revTPSS run on NbVO₄ (niobium vanadium oxide) (Cmmm), +2.25% strain along [001], no Poisson relaxation finished: calculated energy band gap = 0.00 eV
r2SCAN+D3(BJ) run on Zn₄Hg₄S₇Se (P3m1) finished: calculated energy band gap = 0.51 eV
rev-vdW-DF2 run on WTaS₄ (tungsten tantalum sulfide) (P6̄m2) finished: calculated energy band gap = 0.00 eV
HSE06@PBE run on GeSiO₄ (P2₁/c), +1% strain along [100], no Poisson relaxation finished: calculated energy band gap = 4.57 eV
HSE06 run on CeOSe (F4̄3m) finished: calculated energy band gap = 2.04 eV
HSE06@PBE run on ZnNaHBr₂ (Pmmm), under 10 GPa pressure finished: calculated energy band gap = 2.48 eV
HSE06@PBE run on Si₇Ge (P4̄3m), biaxial ε_∥ = -2.4%, (001) plane finished: calculated energy band gap = 0.74 eV
PBE0 run on SnGeO₄ (F4̄3m) finished: calculated energy band gap = 4.08 eV
HSE06 run on Sc₂SeTe₂, free-standing 2D crystal finished: calculated energy band gap = 1.45 eV
GW (G₀W₀@LDA) run on Mg2SSe (P-4m2), +2% biaxial strain in the (001) plane, other dimensions held finished: calculated energy band gap = 3.92 eV
PBEsol run on HfZr₃O₈ (hafnium zirconium oxide) (P4̄m2) finished: calculated energy band gap = 4.05 eV
HSE06@PBE run on AlBiO₃ (aluminum bismuth oxide) (R3̄) finished: calculated energy band gap = 4.08 eV
HSE06@PBE run on RuIn3 (P42/mnm), -1.5% uniaxial strain along [001] finished: calculated energy band gap = 0.57 eV
GW (G₀W₀@PBE) run on GaSe (P-6m2) finished: calculated energy band gap = 1.71 eV [expt.: band gap = 2.0 eV (300 K)]
HSE06@PBE run on Ge4SSe3 (Pm), +3.6% biaxial strain in the (001) plane, other dimensions held finished: calculated energy band gap = 1.49 eV [expt.: GeS0.25Se0.75 (alloy, Pnma): band gap = 1.27 eV (nanostructure, diffuse reflectance)]
GFN1-xTB (tight binding) run on 14H-SiC, biaxial ε_∥ = -3%, (101̄0) plane finished: calculated energy band gap = 2.02 eV [expt.: unstrained SiC (2H, P63mc): band gap = 3.3 eV]
LAK run on AuIn4 (Ccce) finished: calculated energy band gap = 0.00 eV
PBE run on HfGe₂SiO₈ (Pmmm), under 7.5 GPa pressure finished: calculated energy band gap = 1.66 eV
LAK run on Sc₆InN₇ (scandium indium nitride) (Immm), under 12 GPa pressure finished: calculated energy band gap = 0.92 eV
GFN1-xTB (tight binding) run on h-BN (P6₃/mmc), biaxial ε_∥ = +1%, (0001) plane finished: calculated energy band gap = 3.26 eV [expt.: unstrained BN (hexagonal, P63/mmc): band gap = 6.0 eV]
GW (G₀W₀@PBE) run on Ge₃Si (Pmn2₁) finished: calculated energy band gap = 0.61 eV
HSE06 run on SnSi₅ (tin silicide) (P3m1), under 3 GPa pressure finished: calculated energy band gap = 0.51 eV
LDA run on Zr₂SiGe (Pmn2₁), -3% biaxial (001) strain at constant perpendicular cell length finished: calculated energy band gap = 0.00 eV
LAK run on NbReSSe3 (P3m1) finished: calculated energy band gap = 0.00 eV